{"compound": "Sr2CuWO6", "space_group": "I4/m", "method": "HSE06", "highest spin magnetic moment among all atomic sites [μB]": 0.786, "measured": "ordered moment = 0.57 μB (for Cu, 3 K, high-flux neutron powder diffraction)"}
{"compound": "Y3CuAl5", "space_group": "P-62m", "system": "(10-10) facet, 12.0 Å film", "method": "PBEsol", "vacuum work function [eV]": 3.40}
{"compound": "Ru6Co8CuAg", "space_group": "P1", "method": "HSE06", "total magnetic moment per atom [μB/atom]": 1.20}
{"compound": "MgCrFe2B4", "space_group": "Pmmm", "system": "N at the B position (3-fold site), 1 in 16", "method": "LDA", "average DOS within approximately ±0.4 eV of the Fermi level [states/eV per atom]": 0.682, "spin polarization near the Fermi level [%]": -8.43, "total spin magnetic moment of the cell [μB]": 8.87, "highest spin magnetic moment among all atomic sites [μB]": 1.368}
{"compound": "ordered Zn0.5Hg0.5GeP1.5As0.5", "space_group": "P1", "method": "HSE12", "calculated band gap [eV]": 1.64}
{"compound": "K2CdSnS4", "space_group": "C2", "system": "neutral vacant S site (site 1 of 2), 32-atom cell", "method": "r2SCAN50", "calculated widest DOS gap near the Fermi level E_F [eV]": 5.105, "calculated energy separation between the highest filled and lowest empty states [eV]": 5.105, "measured": "undoped K2CdSnS4 (monoclinic): band gap = 2.2 eV"}
{"compound": "TaRuCo2", "space_group": "I4/mmm", "system": "(100) facet, 9.2 Å film", "method": "HISS", "calculated band gap [eV]": 0.00}
{"compound": "Ti4AlN3", "space_group": "P63/mmc", "system": "In at the Al position, 25% In", "method": "HSE06", "calculated energy separation between the highest filled and lowest empty states [eV]": 0.000}
{"compound": "Cs2NaAsBr6", "space_group": "Fm-3m", "system": "neutral Na interstitial, 30-atom cell, from the pure elements", "method": "HSE06", "remark": "doubtful: it includes the strain energy of another functional's geometry", "E_form [eV]": 0.15}
{"compound": "WRh2", "space_group": "P21/m", "method": "BEEF-vdW", "calculated band gap [eV]": 0.00}
{"compound": "RuNi5Cu2", "space_group": "Immm", "method": "r2SCAN", "lattice parameter a [Å]": 5.032, "b lattice parameter [Å]": 5.100, "cell length c [Å]": 7.049, "crystallographic density D_x [g/cm³]": 9.576, "⟨d_NN⟩ [Å]": 2.513, "average distance from Ni to its 12 nearest neighbors [Å]": 2.520}
{"compound": "Y3RhAl3Sn2", "space_group": "P-62m", "system": "(10-10) facet, 6.2 Å film", "method": "r2SCAN+SOC", "calculated band gap [eV]": 0.00}
{"compound": "Y6SiS5", "space_group": "C2/m", "system": "In at the Y position (site 1 of 2), 1 in 18", "method": "r2SCAN", "average DOS within approximately ±0.4 eV of the Fermi level [states/eV per atom]": 0.331}
{"compound": "Rb2LiVBr6", "space_group": "P-3m1", "method": "PBEsol+DMFT", "largest long-lived d-shell local moment in the paramagnetic state [μB]": 2.071, "maximum instantaneous local moment of a d shell [μB]": 2.307}
{"compound": "NbSe2Br2", "space_group": "C2/m", "system": "sheet, 2 layers", "method": "HSE06+D3", "calculated band gap [eV]": 2.04}
{"compound": "U2Pt2In", "space_group": "P42/mnm", "system": "(100) facet, 3.7 Å film", "method": "PBEsol", "total magnetic moment per atom [μB/atom]": 0.61}